{"compound": "MnN2W", "space_group": "Pbcm, #57", "method": "DFT (r2SCAN)", "E_form [eV per atom]": -0.63}
{"compound": "KMnZnAs2", "space_group": "I-4m2", "method": "DFT (r2SCAN)", "D_calc [g/cm3]": 4.41, "energy of cohesion [eV per atom]": 2.80, "N(EF) [per eV per atom]": 0.25}
{"compound": "GeHgTe4Tl2", "space_group": "I-42m, #121", "method": "hybrid DFT (HSE06)", "theoretical bandgap energy [eV]": 0.67}
{"compound": "Ag2Br6Re", "space_group": "R-3, #148", "method": "r2SCAN+rVV10", "D_calc [g/cm3]": 6.07, "energy above the lowest-energy combination of other phases [meV per atom]": -17, "energy of cohesion [eV per atom]": 3.01}
{"compound": "RbMnBr3", "space_group": "Cmcm", "measured": "RbMnBr3 (CsNiCl3 type, P63/mmc): ordered moment = 3.6 μB (for Mn, extrapolated to 0 K, neutron diffraction)", "method": "r2SCAN+U", "highest magnetic moment on any atom [μB]": 4.58, "saturation magnetic polarisation Js [T]": 0.00, "lowest energy among non-FM spin configurations, referenced to FM [meV per magnetic atom]": -8.2}
{"compound": "δ-NbNi3", "method": "DFT (r2SCAN)", "mismatch between the occupied parts of the Ni d band and the copper d band [eV]": 0.82}
{"compound": "BeNaP", "space_group": "P4/nmm, #129", "method": "HSEsol", "theoretical Eg^dir [eV]": 2.23, "D_calc [g/cm3]": 2.26, "energy above the lowest-energy combination of other phases [meV per atom]": -98}
{"compound": "HfPtSi", "space_group": "Pnma, #62", "method": "r2SCAN, from the Fermi surface", "mean intraband plasma frequency [eV]": 1.06}
{"compound": "CeCuGdNi", "space_group": "Amm2, #38", "method": "DFT (r2SCAN)", "E_form [eV per atom]": -0.21}
{"compound": "Ba3BeCuO5", "space_group": "P2_1/m, #11", "method": "DFT (r2SCAN)", "E_form [eV per atom]": -2.41}
{"compound": "AgLuSe2", "space_group": "P2_12_12_1, #19", "method": "DFT (r2SCAN)", "net spin moment [μB per atom]": 0.00}
{"compound": "ordered VI0.5Br1.5", "space_group": "Pc, #7", "method": "DFT (r2SCAN)", "lowest energy among non-FM spin configurations, referenced to FM [meV per magnetic atom]": 3}
{"compound": "BiNa3S4Zn", "space_group": "R3m, #160", "method": "hybrid DFT (HSE06)", "theoretical bandgap energy [eV]": 2.04}
{"compound": "InLa3Li3Tl2", "space_group": "P-6, #174", "method": "DFT (r2SCAN)", "E_form [eV per atom]": -0.42}
{"compound": "Co5Si3Ta4", "space_group": "Amm2, #38", "method": "DFT (r2SCAN)", "highest magnetic moment on any atom [μB]": 0.14, "saturation magnetic polarisation Js [T]": 0.06, "magnitude of the spin polarization at the Fermi level [%]": 5, "lowest energy among non-FM spin configurations, referenced to FM [meV per magnetic atom]": 4}
{"compound": "Ca2CoO5Tc", "space_group": "Pnma, #62", "method": "DFT (r2SCAN)", "volume [Å³ per atom]": 12.6}
{"compound": "AuCl6Cs", "space_group": "R-3m, #166", "method": "DD-r2SCANH with spin-orbit coupling", "theoretical bandgap energy [eV]": 2.45}
{"compound": "TiVF6", "space_group": "Fm-3m", "method": "hybrid DFT (HSE06)", "theoretical Eg^dir [eV]": 1.81, "D_calc [g/cm3]": 2.93}
{"compound": "ordered Cd0.5Zn0.5Cl2", "space_group": "P2/c, #13", "method": "HSE06+D3", "net spin moment [μB per atom]": 0.00}
{"compound": "CrCs2O4", "space_group": "P-3m1, #164", "measured": "CrCs2O4 (phase not stated): density = 4.237 g/cm³ (orthorhombic)", "method": "DFT (r2SCAN)", "D_calc [g/cm3]": 4.08, "energy above the lowest-energy combination of other phases [meV per atom]": 35, "energy of cohesion [eV per atom]": 4.45}
{"compound": "BaBiBrO2", "space_group": "Cmmm, #65", "method": "hybrid DFT (HSE06)", "theoretical bandgap energy [eV]": 3.77}
{"compound": "CuFeMnTe4Tl2", "space_group": "P4_222, #93", "method": "r2SCAN+rVV10", "D_calc [g/cm3]": 7.13, "energy above the lowest-energy combination of other phases [meV per atom]": 14, "energy of cohesion [eV per atom]": 3.31}
{"compound": "FeTaO4", "space_group": "P2/c", "method": "r2SCAN+rVV10", "E_form [eV per atom]": -2.55}
{"compound": "Zr2FeCoSb2", "space_group": "I-42d", "method": "DFT (PBE)", "net spin moment [μB per atom]": 0.17}
{"compound": "Pb3WO6", "space_group": "R3", "method": "hybrid DFT (HSE06)", "theoretical bandgap energy [eV]": 3.00}
{"compound": "Ag2CrCs2S4", "space_group": "Fddd, #70", "method": "r2SCAN+rVV10", "remark": "the magnetic order is undecided", "net spin moment [μB per atom]": 0.22}
{"compound": "CsI3Mn", "space_group": "P6_3/mmc, #194", "measured": "volume = 40.42 Å³/atom (diffraction)", "method": "r2SCAN+rVV10", "volume [Å³ per atom]": 39.1}
{"compound": "BaF2", "space_group": "P4/nmm, #129", "measured": "BaF2 (fluorite, Fm-3m): smallest direct gap = 11.0 eV (single crystal, Γ15-Γ1 interband transition, above exciton peak, reflection spectra), density = 4.83 g/cm³", "method": "r2SCAN0", "theoretical Eg^dir [eV]": 9.60, "D_calc [g/cm3]": 5.41, "energy above the lowest-energy combination of other phases [meV per atom]": 62}
{"compound": "CsS", "space_group": "P-62m, #189", "measured": "CsS (Immm): volume = 43.97 Å³/atom (diffraction)", "method": "DFT (r2SCAN)", "volume [Å³ per atom]": 40.3}
{"compound": "As2Li2Sr", "space_group": "P2_1/m, #11", "method": "r2SCAN+rVV10", "E_form [eV per atom]": -0.95}
{"compound": "F4Fe2O2Zn", "space_group": "C2/m, #12", "method": "r2SCAN+rVV10", "highest magnetic moment on any atom [μB]": 3.81, "saturation magnetic polarisation Js [T]": 0.59, "lowest energy among non-FM spin configurations, referenced to FM [meV per magnetic atom]": -208}
{"compound": "NiMn2(BO3)2", "space_group": "Pnnm", "method": "r2SCAN+U", "theoretical bandgap energy [eV]": 2.96}